First-principles data

Formula	Space group	Case	expt.	Theory	Cell volume per atom [A^3/atom]
HfV2C2	R-3m	-	-	optB88-vdW	12
Rh2CuGe	Fm-3m, no. 225	-	-	r²SCAN	13
BaCaAuBi	F-43m, no. 216	-	-	PBEsol	30
MoN	P6_3/mmc, no. 194	under uniaxial strain of +0.75% in the [0001] direction	unstrained MoN (P63mc): volume 10.01 Å³/atom (diffraction)	r²SCAN	10
BiSbO4	I41/a	-	BiSbO4 (C2/c): volume 12.86 Å³/atom (293 K, diffraction)	HSE06	14
Ni3Sb	P6_3/mmc, no. 194	-	Ni3Sb (Pmmn): volume 13.02 Å³/atom (diffraction)	PET-OMat-S (machine-learned potential)	13
HfZrPtS6	P3m1, no. 156	biaxially strained by +0.75% in the (0001) plane	-	rVV10	22
Zr2S	P-3m1, no. 164	-	-	r2SCAN+SOC	20